Li₂FeAlO₄ (Pc) by DFT-r2SCAN -> maximum site-projected spin moment 4.040 μB
CaVFeO₄ (Pnma) by PBE+U -> maximum site-projected spin moment 4.260 μB
ordered MnSe₀.₅Te₀.₅ (Cm), (010) biaxial strain, ε = -2% by DFT-PBEsol -> maximum site-projected spin moment 3.973 μB, strain energy Es 3.415 meV/atom, average of the two in-plane principal stresses (tension taken as positive) -1.032 GPa
Rb₂AgVO₄ (Cmc2₁) by PBE+U -> maximum site-projected spin moment 0.000 μB
NaPCrO₄ (R-3) by PBE+U -> maximum site-projected spin moment 3.790 μB
V₂GeO₄F₂ (Pnma) by DFT-HSE06 -> maximum site-projected spin moment 1.530 μB
CrPbP (P2₁/c) by DFT-PBE -> maximum site-projected spin moment 2.210 μB
Co₂RhNiP₂ (P-62m), under an applied pressure of 5 GPa by vdW-DF-cx -> maximum site-projected spin moment 0.139 μB
CdCl2-type NiCl₂, (0001) biaxial strain, ε = +2% by TASK -> maximum site-projected spin moment 1.641 μB; vs experimental value: unstrained NiCl2 (R-3m): ordered moment 2.11 μB (for Ni)
NiTiCl₆ (R3), (0001) biaxial strain, ε = +1.5% by rev-vdW-DF2 -> maximum site-projected spin moment 1.395 μB, strain energy Es 1.222 meV/atom, average of the two in-plane principal stresses (tension taken as positive) 0.928 GPa
CuMn₂AsSe₄ (Cm) by mBJ -> maximum site-projected spin moment 4.177 μB
CuCrS2 (R3m), +3% biaxial strain in the (0001) plane by LAK -> maximum site-projected spin moment 3.080 μB; vs experimental value: unstrained CuCrS2 (R3m): ordered moment 2.37 μB (for Cr, by neutron diffraction)
BaAgMn₂F₇ (Imma) by DFT-r2SCAN -> maximum site-projected spin moment 4.620 μB
La₃FeAl₂O₉ (Cmmm) by r2SCAN+rVV10 (remark: doubtful) -> maximum site-projected spin moment 1.666 μB
Nb4VN5 (I4/mmm) by DFT-HSE06 -> maximum site-projected spin moment 1.539 μB
Mn4FeGaO7 (P63/mmc) by PBE+U -> maximum site-projected spin moment 4.560 μB
Fe₃AsO₇ (R3m), AFM, alternating (0001) planes by PBE+U -> maximum site-projected spin moment 4.082 μB
Ni₂WO₆ (P4₂/mnm) by PBE+U -> maximum site-projected spin moment 1.500 μB
ordered Cd₀.₅Zn₀.₅MnSe₂ (Pm) by DFT-PBEsol (remark: not the ground state) -> maximum site-projected spin moment 4.226 μB
LaNi12Zn (Fm-3c) by DFT-PBE -> maximum site-projected spin moment 0.400 μB
Ca₄Co₆MoO₁₆ (Fmm2) by PBE+U -> maximum site-projected spin moment 2.950 μB
Cr₂OSI₂ (Pmm2) by rev-vdW-DF2 -> maximum site-projected spin moment 2.956 μB
CdMnSe2 (Cm), +2.25% uniaxial strain along [001], other dimensions held by PBE0 -> maximum site-projected spin moment 4.356 μB
Li₂MnAlF₇ (Imma) by PBE+U -> maximum site-projected spin moment 4.680 μB